DFT results

CHGNet 0.3.0 (machine-learned potential) gives TiAlB4 (P6/mmm) a V/N of 9 A^3/atom.
LAK predicts that TiW2Mn (P4/nmm) ((001) plane strained biaxially by +2.4%) has a V/N of 15 A^3/atom.
PET-OMat-S (machine-learned potential) predicts that SnSi2 (Pmna) ([010] axis strained uniaxially by +2%) has a V/N of 24 A^3/atom.
DFT-PBEsol gives Li4Zn3 (I4/mmm) a V/N of 15 A^3/atom.
PET-MAD-S 1.6 (machine-learned potential) predicts that Au2InGa4 (C2/m) has a V/N of 20 A^3/atom.
DFT-r2SCAN predicts that ZnP2 (Pna21) (at 5 GPa) has a V/N of 19 A^3/atom. Measurements on ZnP2 (P43212) at ambient pressure find a volume of 19.82 Å³/atom (diffraction).
DFT-r2SCAN predicts that Cs2CdPb (Cmcm) has a V/N of 48 A^3/atom.
DFT-PBEsol gives In2TiF6 (P-3m1) ([1-100] axis strained uniaxially by +2.4%) a V/N of 16 A^3/atom.